DFT results

BaZnBiSb [I4/mmm] by r²SCAN → cell volume per atom 31.4 A^3/atom
C4Cl3CoO4Si [R3], +1.5% [11-20] uniaxial strain by r2SCAN+D3(BJ) → cell volume per atom 18.8 A^3/atom
ScHgIn2 [P4/mmm] by MACE-MPA-0 (machine-learned potential) → cell volume per atom 22.8 A^3/atom
ordered Hf0.75Zr0.25S2 [R-3m] by rev-vdW-DF2 → cell volume per atom 22.9 A^3/atom
WSe2 [P-6m2], at 8 GPa by GFN1-xTB (tight binding) → cell volume per atom 18.6 A^3/atom [measured: WSe2 (P63/mmc) at ambient pressure: volume 20.26 Å³/atom (diffraction)]
GeH3BCl5AsSi [P21/m], at 1 GPa by rVV10 → cell volume per atom 22.0 A^3/atom
Sr2Bi2O2Se3 [C2/m], +1.5% biaxial strain in the (001) plane by r²SCAN → cell volume per atom 25.3 A^3/atom [measured: unstrained Sr2Bi2O2Se3 (P21/c): volume 24.33 Å³/atom (295 K, diffraction)]
Mg2SnS2Te [P3m1] by PET-MAD-S 1.6 (machine-learned potential) → cell volume per atom 22.7 A^3/atom
Pb3SeTe2 [C2/c] by MACE-MPA-0 (machine-learned potential) → cell volume per atom 33.7 A^3/atom
MnRu4Ge3 [I4/mmm] by optB88-vdW → cell volume per atom 13.9 A^3/atom
TiFe3Al2 [P4/mmm] by MS2 → cell volume per atom 12.2 A^3/atom
Ag5S2Cl [C2/m] by PET-OMat-S (machine-learned potential) → cell volume per atom 21.2 A^3/atom
Al3GaBP5 [Cm], +1% [001] uniaxial strain by r²SCAN → cell volume per atom 18.6 A^3/atom
SnSi4C [P3m1] by r2SCAN+rVV10 → cell volume per atom 18.1 A^3/atom
AuCu3-type YSn3 [Pm-3m] by PET-MAD-S 1.6 (machine-learned potential) → cell volume per atom 25.9 A^3/atom
Zr3GaN [Cmcm], -1% [001] uniaxial strain by PET-OMAD-S (machine-learned potential) → cell volume per atom 16.6 A^3/atom
Cu2HgGeS4 [Pmn21], at 12 GPa by SevenNet-0 (machine-learned potential) → cell volume per atom 18.0 A^3/atom [measured: Cu2HgGeS4 (I-42m) at ambient pressure: volume 19.84 Å³/atom (diffraction)]
VPdPt [Pmmn] by r²SCAN → cell volume per atom 14.3 A^3/atom
Ba2Zn7Al [P-4m2] by HSE → cell volume per atom 22.9 A^3/atom
BaCo3Cu2 [P6/mmm] by HSEsol → cell volume per atom 16.3 A^3/atom
CdClI [P21/m] by r2SCAN+D3(BJ) → cell volume per atom 31.6 A^3/atom
ordered Mg0.25Cd0.25Zn0.5O [R3m], +2% [0001] uniaxial strain by r²SCAN → cell volume per atom 13.0 A^3/atom
Cd3SnSeTe3 [R3m] by GGA-PBEsol → cell volume per atom 26.7 A^3/atom
Fe4Co2PdNi [P4mm], at 6 GPa by MACE-MPA-0 (machine-learned potential) (remark: doubtful: it relaxed to a cell whose proportions differ from the given one's by over 8%) → cell volume per atom 11.9 A^3/atom